Computed values

Crystal; Space group; System; Theory; Average volume per atom [Å^3/atom]; measured
Hf6CO2; P-31m; -; r²SCAN+rVV10; 15.4; -
Cu2NiSn; R3m; at 2.5 GPa; CHGNet 0.3.0 (machine-learned potential); 13.7; Cu2NiSn (Fm-3m) at ambient pressure: volume 13.26 Å³/atom (diffraction)
LiAlO2; P63/mmc; -; CHGNet 0.3.0 (machine-learned potential); 10.1; LiAlO2 (P41212): volume 10.52 Å³/atom (diffraction)
CrCo₂; Cmcm; +1% biaxial strain in the (001) plane; PET-OMat-S (machine-learned potential); 10.8; -